MgCa5Te6 in P31m, No. 157
functional: HSEsol
calculated VBM–CBM gap: 2.7 eV

Cd3MgSeTe3 in Pmm2, No. 25
functional: evGW0@r2SCAN
calculated VBM–CBM gap: 2.0 eV

K4H2ClBr in P2/m, No. 10
functional: DFT (LDA)
calculated VBM–CBM gap: 3.2 eV

Ni3In in Pm-3m, +2.4% uniaxial strain along [001]
functional: AM05
calculated VBM–CBM gap: 0.0 eV
experimental value: unstrained Ni3In (P63/mmc): band gap 0 eV (a metal, no gap)

PtAl3Mo2W2 in Cmm2, No. 35
functional: DFT-PBEsol
calculated VBM–CBM gap: 0.0 eV

Ni4Pt in I4/m, No. 87, -4.5% uniaxial strain along [110], other dimensions held
functional: DFT-r2SCAN
calculated VBM–CBM gap: 0.0 eV

NiLa2As2 in I4/mmm, No. 139
functional: PBEsol+SOC
calculated VBM–CBM gap: 0.0 eV

BaSO3 in P21/m
functional: GLLB-SC
calculated VBM–CBM gap: 7.3 eV

RhNaS2 in P-3m1, No. 164
functional: DFT-HSE06
calculated VBM–CBM gap: 2.1 eV

AgC2N3 (silver dicyanamide) in Pnma, No. 62, -1% uniaxial strain along [001]
functional: B1WC
calculated VBM–CBM gap: 4.9 eV

TiZrBr8 in P2, No. 3, on the lattice of HfZrBr8
functional: rVV10
calculated VBM–CBM gap: 1.7 eV

MoOBr4 in P1, No. 1
functional: r2SCAN+rVV10
calculated VBM–CBM gap: 0.8 eV